DFT-r2SCAN predicts that La3Nb2Ge2 [P2/m] has a formation energy of -0.5 eV/atom. G0W0@HSE06 with spin-orbit coupling gives chalcopyrite ZnSnAs2 [I-42d] an inversion energy by G0W0 (negative if inverted) of 0.78 eV and a margin of the class by G0W0 of 0.78 eV. r2SCAN+rVV10 gives Cu2OF2 [C2/c] a formation energy of -1.4 eV/atom. DFT-r2SCAN gives Mo2O5 [C2/c, no. 15] a magnetic moment of 0.0 μB/atom. DFT-r2SCAN predicts that Cr2Ge2TiZr [Pmn2_1, no. 31] has a density of 6.60 g/cm³, an energy above competing phases of 51 meV/atom, a cohesive energy of 4.68 eV/atom and a states at Fermi level of 0.54 per eV per atom. DFT-HSE06 predicts that Cu(SCN)2 [P-1] has a calculated least direct gap of 2.24 eV. In experiments on Cu(SCN)2 (P-1), the optical gap is 1.3 eV (give or take 0.1, at an unstated temperature, by diffuse reflectance, on a powder). DFT-r2SCAN gives Hf2Nb2Mn6GaAl [P3m1] a largest atomic moment of 3.05 μB, a magnetisation of 0.01 T, a size of the spin polarisation at Fermi level of 1 % and a lead of parallel spins over the best other order of -136 meV per magnetic atom. r2SCAN+U+rVV10 predicts that O4SnTi2 [Pmma, no. 51] (remark: the magnetic order is undecided) has a largest atomic moment of 0.24 μB, a magnetisation of 0.02 T, a size of the spin polarisation at Fermi level of 35 % and a lead of parallel spins over the best other order of 0.0 meV per magnetic atom. DFT-r2SCAN gives O6SiW2 [P-1, no. 2] a density of 8.13 g/cm³, an energy above competing phases of 178 meV/atom and a cohesive energy of 6.41 eV/atom. r2SCAN+DMFT at 600 K with a fixed double counting, paramagnetic gives AlFe2Ti [Fm-3m, no. 225] (double counting: fixed, bands: r2scan, kelvin: 600) a paramagnet's gap by DMFT of 0.0 eV, a mass enhancement by DMFT of 1.42, an electronic heat capacity coefficient γ by DMFT, per formula unit of 15.8 mJ/(mol K²), a paramagnet's largest lasting local moment along one axis by DMFT of 0.32 μB and a largest instantaneous local moment along one axis by DMFT of 1.66 μB. DFT-r2SCAN gives Al2FeSi4W2 [I4/mmm, no. 139] a volume of 13 Å³/atom. DFT-r2SCAN predicts that the (312) surface of CuAl2-type BCr2 (non-spin-polarized) has a work function of 4.6 eV. In the lab, BCr2 (phase not stated) shows a work function of 2.58 eV (298 K).